Mo3Pt4Co (Cmm2) was studied in HSE06 hybrid DFT, where its compression modulus equals 280 GPa. LuFeSi (Cmcm) was studied in r2SCAN meta-GGA (remark: doubtful: it relaxed to a cell whose proportions differ from the given one's by over 8%), where its compression modulus equals 98 GPa. MnP-type palladium monosilicide (Pnma) was studied in HISS, where its compression modulus equals 174 GPa. Within DFT (PBEsol), MgZrTe2 (P6_3/mmc) is found to have a compression modulus of 70 GPa. PtCo3Pd (Imm2) was studied in EAM (force field), where its compression modulus equals 208 GPa. Mo2WNi3AlGe2 (Pm) was studied in SevenNet-0 (machine-learned potential) (remark: doubtful: it relaxed to a cell whose proportions differ from the given one's by over 8%), where its compression modulus equals 198 GPa. CoCu6Al (P4/mmm) was studied in PET-OMat-S (machine-learned potential), where its compression modulus equals 142 GPa. Within HSE06 hybrid DFT, LiTiIrSn (F-43m) is found to have a compression modulus of 165 GPa. MgHf3C (Pm-3m) was studied in DFT (PBEsol), where its compression modulus equals 142 GPa. Within r2SCAN meta-GGA, Ag6CdGa (P4/mmm) is found to have a compression modulus of 97 GPa. Hf4BO3 (Pm-3m) (cell parameters taken from Hf4BN3) was studied in SevenNet-0 (machine-learned potential), where its compression modulus equals 268 GPa. NaHF2 (sodium bifluoride) (R-3m) was studied in SevenNet-0 (machine-learned potential), where its compression modulus equals 33 GPa. BaAsO3 (Fm-3m) was studied in SevenNet-l3i5 (machine-learned potential), where its compression modulus equals 119 GPa. Within r2SCAN meta-GGA, BaBiPO6 (P312) is found to have a compression modulus of 104 GPa. chalcopyrite BeGeN2 was studied in HSE06 hybrid DFT, where its compression modulus equals 213 GPa. Within MACE-MPA-0 (machine-learned potential), Zr5Se3S (Cm) is found to have a compression modulus of 82 GPa. GeTe3 (P4/mmm) was studied in DFT (PBEsol), where its compression modulus equals 57 GPa. Sc2SbPO6 (R3m) was studied in DFT (PBEsol), where its compression modulus equals 90 GPa. YTaGa (P4/nmm) was studied in DFT (PBEsol), where its compression modulus equals 95 GPa. B4As3N (P-43m) was studied in DFT (PBEsol), where its compression modulus equals 169 GPa. Co2PtNi3 (P3m1) was studied in MACE-MPA-0 (machine-learned potential), where its compression modulus equals 206 GPa. Al3S4 (Cmmm) was studied in PET-MAD-S 1.6 (machine-learned potential), where its compression modulus equals 74 GPa. Within DFT (PBEsol), Pd8Ag (I4/mmm) is found to have a compression modulus of 193 GPa. Within r2SCAN meta-GGA, MnIrP (P-62m) is found to have a compression modulus of 167 GPa. Within MACE-MPA-0 (machine-learned potential), Pd5AuBi4 (Immm) is found to have a compression modulus of 85 GPa. Within MACE-MPA-0 (machine-learned potential), MgFeRh4Al2 (P4/mmm) is found to have a compression modulus of 186 GPa. Within EAM (force field), FeCo8 (I4/mmm) is found to have a compression modulus of 170 GPa. Within SevenNet-l3i5 (machine-learned potential), CsCl-type plutonium monotelluride is found to have a compression modulus of 67 GPa. Measurements on PuTe (Fm-3m) find a bulk modulus of 34 GPa (high-pressure X-ray diffraction). Sc2CuAgO4 (P-6m2) was studied in r2SCAN meta-GGA, where its compression modulus equals 142 GPa. Within PET-OMAD-S (machine-learned potential), LaAg5 (F-43m) is found to have a compression modulus of 86 GPa. Within MACE-MPA-0 (machine-learned potential), ZrTa2Ti3Ge2Si (Amm2) is found to have a compression modulus of 171 GPa. Within r2SCAN+D3(BJ), ordered Zr0.2Ti0.8Se2 (P-3m1) (cell parameters taken from ZrTi4S10) is found to have a compression modulus of 75 GPa.